{"formula": "antifluorite rubidium telluride", "xc": "PBE+D3(BJ)", "average volume per atom [Å^3/atom]": 50}
{"formula": "MoSi2-type OsAl2", "case": "biaxial ε_∥ = +0.5%, (110) plane", "xc": "GGA-PBEsol", "average volume per atom [Å^3/atom]": 14}
{"formula": "Mg4 Se3 Te1", "sg": "Cm, #8", "xc": "PET-OMAD-S (machine-learned potential)", "average volume per atom [Å^3/atom]": 28}
{"formula": "Al1 Cu2 Ni1", "sg": "F-43m, #216", "xc": "WC", "average volume per atom [Å^3/atom]": 12}
{"formula": "AlB2-type niobium diboride", "xc": "LDA", "average volume per atom [Å^3/atom]": 9}
{"formula": "antifluorite rubidium sulphide", "sg": "Fm-3m, #225", "case": "8 GPa", "xc": "LDA", "average volume per atom [Å^3/atom]": 28, "lab value": "Rb2S (Fm-3m) at ambient pressure: volume 37.31 Å³/atom (diffraction)"}
{"formula": "Hf1 N3 Nb1 Ti1", "sg": "I4mm, #107", "xc": "GGA-PBEsol", "average volume per atom [Å^3/atom]": 11}
{"formula": "C1 Ge1 Li2", "sg": "P6_3/mmc, #194", "xc": "MACE-MPA-0 (machine-learned potential)", "average volume per atom [Å^3/atom]": 12}